Simulation summary

When hafnium monocarbide [P6₃mc] is calculated with PBEsol, the minimum optical phonon frequency ω_min at the Γ point (imaginary modes negative) is 72.51 1/cm.

We ran PET-OMat-S (machine-learned potential) on YMnC [P4/nmm] and found that its minimum optical phonon frequency ω_min at the Γ point (imaginary modes negative) is 95.68 1/cm.

When Ge₂CSe₆ [C222] is calculated with MACE-MPA-0 (machine-learned potential) (remark: doubtful: it relaxed to a cell whose proportions differ from the given one's by over 8%), the minimum optical phonon frequency ω_min at the Γ point (imaginary modes negative) is -34.92 1/cm.

When Cd2HgS3 [I-4m2] is calculated with r2SCAN, the minimum optical phonon frequency ω_min at the Γ point (imaginary modes negative) is 29.41 1/cm.

When a sheet of ordered HfS₁.₅Se₀.₅ (in-plane uniaxial ε = +0.75%, ⊥ shortest lattice translation) is calculated with PBE, the minimum optical phonon frequency ω_min at the Γ point (imaginary modes negative) is 51.34 1/cm.

When lithium nitrate [R3̄c] (+0.5% axial strain in the [112̄0] direction) is calculated with PBEsol, the minimum optical phonon frequency ω_min at the Γ point (imaginary modes negative) is 130.1 1/cm, the mean clamped-ion dielectric constant is 2.710 and the directionally averaged long-wavelength refractive index is 1.646. As measured, unstrained LiNO3 (R-3c) has a refractive index of 1.729 (powder, at 589 nm, in the basal plane, grain immersion in white light).

When a sheet of In4TeSeS2 is calculated with PBE, the minimum optical phonon frequency ω_min at the Γ point (imaginary modes negative) is 37.00 1/cm.

We ran AM05 on HfWO₄ [P4/mmm] and found that its minimum optical phonon frequency ω_min at the Γ point (imaginary modes negative) is 70.28 1/cm.

When CsRbFCl [P4/mmm] is calculated with PBEsol, the minimum optical phonon frequency ω_min at the Γ point (imaginary modes negative) is -81.60 1/cm.

We ran PET-OMat-S (machine-learned potential) on PbHgSSe [Pmm2] and found that its minimum optical phonon frequency ω_min at the Γ point (imaginary modes negative) is -33.64 1/cm.

We ran PET-MAD-S 1.6 (machine-learned potential) on ordered Sn₀.₂₅Si₀.₂₅Ge₀.₅ [I4̄2d] and found that its minimum optical phonon frequency ω_min at the Γ point (imaginary modes negative) is 72.29 1/cm.

When CaGa₂P₂ [P6₃/mmc] ((0001) in-plane biaxial strain of +2.4%) is calculated with revPBE, the minimum optical phonon frequency ω_min at the Γ point (imaginary modes negative) is 54.99 1/cm.

When Fe₅Co₃Ni₂ [P4/mmm] is calculated with PET-OMat-S (machine-learned potential), the minimum optical phonon frequency ω_min at the Γ point (imaginary modes negative) is 77.18 1/cm.

We ran optB88-vdW on orthorhombic silicon disulfide [Ibam] and found that its minimum optical phonon frequency ω_min at the Γ point (imaginary modes negative) is 85.83 1/cm.

When epsilon-FeSi [P213] (at 8 GPa) is calculated with PET-OMAD-S (machine-learned potential), the minimum optical phonon frequency ω_min at the Γ point (imaginary modes negative) is 207.8 1/cm.

We ran WC on Heusler LiAg₂In and found that its minimum optical phonon frequency ω_min at the Γ point (imaginary modes negative) is 92.44 1/cm.

When In2AlP2Sb [I-4m2] (+1.5% biaxial strain in the (001) plane) is calculated with PET-MAD-S 1.6 (machine-learned potential), the minimum optical phonon frequency ω_min at the Γ point (imaginary modes negative) is 51.39 1/cm.

When Ge3Si5 [Amm2] (+4.5% biaxial strain in the (001) plane, other dimensions held) is calculated with PBEsol, the minimum optical phonon frequency ω_min at the Γ point (imaginary modes negative) is 78.77 1/cm.

We ran PBEsol on InCu₃O₂ [R3̄m] ((0001) in-plane biaxial strain of +3.6%) and found that its minimum optical phonon frequency ω_min at the Γ point (imaginary modes negative) is 68.19 1/cm.

When KMgP [P4/nmm] (-1.5% biaxial strain in the (110) plane) is calculated with PBEsol, the minimum optical phonon frequency ω_min at the Γ point (imaginary modes negative) is 105.8 1/cm, the mean clamped-ion dielectric constant is 6.088 and the directionally averaged long-wavelength refractive index is 2.467.

We ran SevenNet-0 (machine-learned potential) on Sr2ZrNbO6 [C2/m] and found that its minimum optical phonon frequency ω_min at the Γ point (imaginary modes negative) is 64.70 1/cm.

When akimotoite (magnesium metasilicate) [R3̄] (+3% (0001) biaxial strain, out-of-plane dimension fixed) is calculated with PBEsol, the minimum optical phonon frequency ω_min at the Γ point (imaginary modes negative) is 257.8 1/cm.

We ran MACE-MPA-0 (machine-learned potential) on Pb2InNbO6 [Amm2] and found that its minimum optical phonon frequency ω_min at the Γ point (imaginary modes negative) is 44.85 1/cm.

We ran PET-OMat-S (machine-learned potential) on TaNbRu2 [P4/mmm] (-3.6% biaxial strain in the (001) plane) and found that its minimum optical phonon frequency ω_min at the Γ point (imaginary modes negative) is 98.12 1/cm.

When orthorhombic tridymite (SiO2) [C2221] (-0.8% uniaxial strain along [100]) is calculated with PBE, the minimum optical phonon frequency ω_min at the Γ point (imaginary modes negative) is 40.57 1/cm.

We ran PET-MAD-S 1.6 (machine-learned potential) on TaNb₆P₇ [R3̄m] and found that its minimum optical phonon frequency ω_min at the Γ point (imaginary modes negative) is 42.74 1/cm.

We ran PBEsol on LiLaCdAs₂ [Pmmm] (lattice fixed to that of LiLaCdP₂) and found that its minimum optical phonon frequency ω_min at the Γ point (imaginary modes negative) is 35.11 1/cm.

We ran MACE-MPA-0 (machine-learned potential) on tungstic oxide [P4/nmm] ((110) in-plane biaxial strain of -3%) and found that its minimum optical phonon frequency ω_min at the Γ point (imaginary modes negative) is -178.1 1/cm.

When rhombohedral potassium niobium oxide (+1.6% (0001) biaxial strain, out-of-plane dimension fixed) is calculated with LDA, the minimum optical phonon frequency ω_min at the Γ point (imaginary modes negative) is 166.8 1/cm.

We ran PBEsol on CuPt-ordered GaP₀.₅As₀.₅ and found that its minimum optical phonon frequency ω_min at the Γ point (imaginary modes negative) is 68.48 1/cm.

When ordered HfSi₀.₇₅Ge₀.₂₅ [P2/m] is calculated with PET-MAD-S 1.6 (machine-learned potential), the minimum optical phonon frequency ω_min at the Γ point (imaginary modes negative) is -132.7 1/cm.

When 4H-elemental silver is calculated with EAM (force field), the minimum optical phonon frequency ω_min at the Γ point (imaginary modes negative) is 46.95 1/cm.